Computed values

Task: estimate the LDA+SOC result for a two-dimensional crystal of Zr₂S₃Se (remark: doubtful).
Answer: effective mass of electrons 3.72 m0

Q: What does r2SCAN give for chalcopyrite CuGaS₂ (started as I-42d)?
A: The enthalpy of formation is -0.73 eV per atom.

Q: What does PET-OMAD-S (machine-learned potential) give for Ga₂B₂N₃P in No. 38?
A: The enthalpy of formation is -0.24 eV per atom.

Q: What does PBE give for LaAuSi in No. 109 (on the lattice of LaNiSi)?
A: The mean NN distance is 2.619 Å and the average Au-site bond length (3 nearest neighbors) is 2.379 Å.

Task: estimate the HSE06@PBE result for LaYH₆O₆ in No. 174 (-1.2% biaxial strain in the (0001) plane).
Answer: calculated E_g^dir 5.534 eV

Task: estimate the PET-OMat-S (machine-learned potential) result for CeMg2Si2-type BaPd₂As₂ (remark: doubtful: it relaxed to a cell whose proportions differ from the given one's by over 8%).
Answer: volume 22.8 Å³ per atom

Task: estimate the MACE-MPA-0 (machine-learned potential) result for Ni7Al2Ge2 in P-6m2 (remark: without LO-TO splitting).
Answer: maximum zone-center phonon frequency (no LO-TO splitting) 375 1/cm

Task: estimate the PBE result for Co₂AgAl in No. 187 (remark: doubtful).
Answer: density of states N(E) averaged over approximately E_F ± 0.2 eV 1.123 states/eV per atom

Q: What does PBE give for SnSiO₄ in No. 47 (at 5 GPa)?
A: The harmonic average of the effective mass of holes over crystal directions is 1.660 m0.

Task: estimate the HSEsol result for TaVSn2S6TeSe in P3m1 (+0.8% biaxial strain in the (0001) plane).
Answer: maximum spin magnetic moment on a single atom 1.638 Bohr magnetons

Task: estimate the r2SCAN+rVV10 result for Pb₄S₂SeTe in No. 6 (+2.25% biaxial strain in the (100) plane).
Answer: strain-induced change in total energy 5.624 meV per atom and average of the two in-plane principal stresses (tension taken as positive) 1.323 GPa

Measurements on InBr (Cmcm) find a smallest direct gap of 2.33 eV (2 K, polarised reflection).
Q: What does PBE give for InBr in No. 63?
A: The calculated E_g^dir is 1.323 eV.

Task: estimate the AM05 result for Fe₃Co₂Mn in No. 164 (+2% biaxial strain in the (10-10) plane, other dimensions held).
Answer: total magnetic moment per atom 2.20 μB/atom

Task: estimate the HSE03 result for PbTiO₂S in No. 38 (at 12 GPa).
Answer: calculated E_g^dir 1.337 eV

Q: What does PBEsol give for AgCu₃O₂ in No. 166?
A: The harmonic average of the effective mass of holes over crystal directions is 0.482 m0, the Voigt–Reuss–Hill shear modulus is 10.63 GPa, the Hill-averaged Young's modulus is 30.68 GPa, the elastic stiffness c11 is 108.3 GPa and the elastic stiffness c12 is 69.34 GPa.

Task: estimate the PBE result for HfSn₂N₄ in No. 6.
Answer: calculated E_g^dir 0.793 eV